{"formula": "Lu3O4F", "sg": "Cc", "xc": "r2SCAN", "volume per atom [A^3/atom]": 13}
{"formula": "double perovskite Y2NiMnO6", "xc": "r2SCAN+U+rVV10", "volume per atom [A^3/atom]": 11}
{"formula": "Lu2Au2Cd", "sg": "P4/mbm", "case": "no spin", "xc": "r2SCAN", "volume per atom [A^3/atom]": 22}
{"formula": "Li2ZnSiO4", "sg": "Pc", "xc": "PBE", "volume per atom [A^3/atom]": 11}
{"formula": "NaScF4", "sg": "C2/c", "xc": "r2SCAN", "volume per atom [A^3/atom]": 13, "measured": "NaScF4 (P31): volume 12.50 Å³/atom (293 K, diffraction)"}
{"formula": "orthorhombic NdMnO3", "xc": "r2SCAN+U", "volume per atom [A^3/atom]": 12, "measured": "volume 11.95 Å³/atom (diffraction)"}
{"formula": "CuIrS2", "sg": "Pnma", "xc": "r2SCAN", "volume per atom [A^3/atom]": 16}
{"formula": "Cs4Ra2SnAs4", "sg": "Cc", "xc": "r2SCAN+rVV10", "volume per atom [A^3/atom]": 40}
{"formula": "CsHgBr3", "sg": "P3_121", "xc": "r2SCAN+rVV10", "volume per atom [A^3/atom]": 36, "measured": "CsHgBr3 (P32): volume 37.04 Å³/atom (296 K, diffraction)"}
{"formula": "CsSn2O3F3", "sg": "F222", "xc": "r2SCAN", "volume per atom [A^3/atom]": 17}
{"formula": "NbVO2", "sg": "R-3m", "case": "no spin", "xc": "r2SCAN", "volume per atom [A^3/atom]": 11}
{"formula": "Li3CrH6", "sg": "R-3", "xc": "r2SCAN", "volume per atom [A^3/atom]": 9}